Formula; Symmetry; Functional; Volume [Å3/atom]; experimental value
GaFeBi2O6; R3; r²SCAN+U; 12.4; -
GeSb2B6N6Te; P3; rev-vdW-DF2; 15.6; -
orthorhombic MoCaO3; -; r²SCAN+U; 12.0; volume = 11.84 Å³/atom (diffraction)
rock-salt yttrium monoxide; -; r²SCAN; 13.8; -
PbZr6Te; Pm-3; r²SCAN+rVV10; 22.2; -
Rb4CsGeAs3; Pnma; HSE; 38.4; -
Hf3Zn3LuF21; Cmc2_1; PBE0; 16.7; -
Cs4CdGa12Sb6P4; R-3; r²SCAN; 26.5; -